In experiments on EuIr2Si2 (I4/mmm), the volume is 16.78 Å³/atom (diffraction). With B3LYP, we obtain for EuIr2Si2 (space group I4/mmm) a volume of 18.1 Å³ per atom.

When Mn2BaP2 (I4/mmm) is measured, the Debye temperature is 348 K (ThCr2Si2-type tetragonal, single crystal, calorimetric, low-temperature heat capacity). With DFT (LDA), we obtain for tetragonal Mn₂BaP₂ (space group I4/mmm, no. 139) a P-wave velocity of 5.29 km s⁻¹, a shear wave velocity of 2.89 km s⁻¹ and a Debye temperature of 368 K.

Experimentally, ScRh3 (Pm-3m) has a formation enthalpy of -0.536 eV per atom (give or take 0.015, by direct synthesis calorimetry). With optB86b-vdW, we obtain for ScRh3 (space group Pm-3m) a formation enthalpy of -0.62 eV atom⁻¹.

In the lab, ScNi (Pm-3m) shows a formation enthalpy of -89.3 kJ/mol (give or take 0.024, by direct synthesis calorimetry). With HSE06+D3, we obtain for ScNi (space group Pm-3m) a formation enthalpy of -0.53 eV atom⁻¹.

Calculations on half-Heusler CoTiSb (space group F-43m, no. 216) with PBE+U yield an incompressibility of 143 GPa.

As measured, MnNiSb (F-43m) has a band gap of 0 eV (C1_b half-Heusler, metallic, no gap). With DFT (r2SCAN), we obtain for half-Heusler MnNiSb (space group F-43m) a computed bandgap of 0.00 eV.

With DFT-PBE, we obtain for matlockite-type BaClF a formation enthalpy of -3.30 eV atom⁻¹.

With optB86b-vdW, we obtain for monoclinic WCl₄ (space group C2/m, no. 12) a volume of 23.1 Å³ per atom.